Computed values

Al4GaN4As in I-4m2, +3% uniaxial strain along [001], other dimensions held / HSE06 / density of states within about 0.2 eV of the Fermi energy: 0.084 states/eV per atom
CoPdSi in P4/nmm / GGA-PBEsol / density of states within about 0.2 eV of the Fermi energy: 0.746 states/eV per atom / Voigt–Reuss–Hill shear modulus: 73.29 GPa / aggregate Young's modulus Y (VRH): 197.3 GPa / second-order elastic constant C11: 270.9 GPa / second-order elastic constant C12: 170.8 GPa / second-order elastic constant C13: 179.6 GPa
La2Au6Al in P-3m1 / r²SCAN / density of states within about 0.2 eV of the Fermi energy: 0.410 states/eV per atom
GdCoC2 in Cc / HSE06 / density of states within about 0.2 eV of the Fermi energy: 0.123 states/eV per atom / spin polarization around the Fermi energy: 68.14 % / largest single-site spin moment (m_max): 7.010 μ_B
Re2SSeTe2 in P3m1, on the lattice of W2SSeTe2 / TASK / density of states within about 0.2 eV of the Fermi energy: 0.802 states/eV per atom
TiTaNiSi5 in P4/mmm / GGA-PBEsol / density of states within about 0.2 eV of the Fermi energy: 0.602 states/eV per atom
Pd3SeS3Te2 in P3m1, on the lattice of Pt3SeS3Te2 / LDA / density of states within about 0.2 eV of the Fermi energy: 0.475 states/eV per atom
SnZn4O5 in Immm / AM05 / density of states within about 0.2 eV of the Fermi energy: 0.045 states/eV per atom
RuGe in P6/mmm / HSEsol / density of states within about 0.2 eV of the Fermi energy: 0.731 states/eV per atom
C11b Cr2Al / HSE12 / density of states within about 0.2 eV of the Fermi energy: 0.391 states/eV per atom / ⟨v_F⟩: 5.662 10⁵ m/s
ScPtCuSn in F-43m / r²SCAN / density of states within about 0.2 eV of the Fermi energy: 0.325 states/eV per atom / ⟨v_F⟩: 5.365 10⁵ m/s / Voigt–Reuss–Hill shear modulus: 28.39 GPa / aggregate Young's modulus Y (VRH): 79.70 GPa / second-order elastic constant C11: 146.5 GPa / second-order elastic constant C12: 133.0 GPa
Nb7Pt in I4/mmm / vdW-DF3-opt1 / density of states within about 0.2 eV of the Fermi energy: 0.821 states/eV per atom
Sr2Pt4Si3 in I-4m2, -3% biaxial strain in the (100) plane, other dimensions held / LDA / density of states within about 0.2 eV of the Fermi energy: 0.586 states/eV per atom
Zr2Ta2C3 in C2/m, +1.5% shear strain between [001] and [010] / r²SCAN / density of states within about 0.2 eV of the Fermi energy: 0.281 states/eV per atom / elastic strain energy: 1.598 meV/atom / τ: 2.487 GPa
AgLiMnAsTe4 in I-4 / AM05 / density of states within about 0.2 eV of the Fermi energy: 0.232 states/eV per atom / spin polarization around the Fermi energy: 17.68 % / largest single-site spin moment (m_max): 3.943 μ_B
ZrHfCu in P4/nmm / r²SCAN / density of states within about 0.2 eV of the Fermi energy: 0.524 states/eV per atom
YCu in Cmcm / r²SCAN / density of states within about 0.2 eV of the Fermi energy: 0.780 states/eV per atom / ⟨v_F⟩: 3.426 10⁵ m/s / Voigt–Reuss–Hill shear modulus: 15.45 GPa / aggregate Young's modulus Y (VRH): 43.19 GPa / Poisson's ratio (Hill): 0.398 / polycrystalline longitudinal sound velocity: 3.932 km s⁻¹; vs experimental value: YCu (Pm-3m): Poisson's ratio = 0.3 (from measured elastic constants)
TaAu6Sb in P4/mmm / r²SCAN / density of states within about 0.2 eV of the Fermi energy: 0.701 states/eV per atom / second-order elastic constant C11: 149.7 GPa / second-order elastic constant C12: 126.5 GPa / second-order elastic constant C13: 117.7 GPa / second-order elastic constant C33: 132.1 GPa / second-order elastic constant C44: -4.73 GPa
Pt5CuP in P4/mmm / LDA / density of states within about 0.2 eV of the Fermi energy: 0.752 states/eV per atom
Ir2AgZn5 in I4/mmm, +1% uniaxial strain along [100] / MS0 / density of states within about 0.2 eV of the Fermi energy: 0.401 states/eV per atom
BaRu2SiP in I4mm / OFR2 / density of states within about 0.2 eV of the Fermi energy: 0.417 states/eV per atom
SrLa2Cu3Ag3 in P-62m, -0.8% uniaxial strain along [11-20] / r²SCAN / density of states within about 0.2 eV of the Fermi energy: 0.620 states/eV per atom / elastic strain energy: 0.174 meV/atom / σ (uniaxial, tension positive): -0.307 GPa
Sr2ZrTaO6 in Fm-3m, -0.5% uniaxial strain along [110] / r²SCAN / density of states within about 0.2 eV of the Fermi energy: 0.197 states/eV per atom / elastic strain energy: 0.202 meV/atom / σ (uniaxial, tension positive): -0.943 GPa
bunsenite (NiO), +1.6% biaxial strain in the (001) plane, other dimensions held / revTPSS (remark: not the ground state) / density of states within about 0.2 eV of the Fermi energy: 0.166 states/eV per atom / ⟨v_F⟩: 2.145 10⁵ m/s / spin polarization around the Fermi energy: 37.39 % / largest single-site spin moment (m_max): 1.641 μ_B / elastic strain energy: 6.211 meV/atom / avg. in-plane stress (+ = tension): 7.140 GPa; vs experimental value: unstrained NiO (Fm-3m): ordered moment = 1.8 μB (for Ni, neutron diffraction)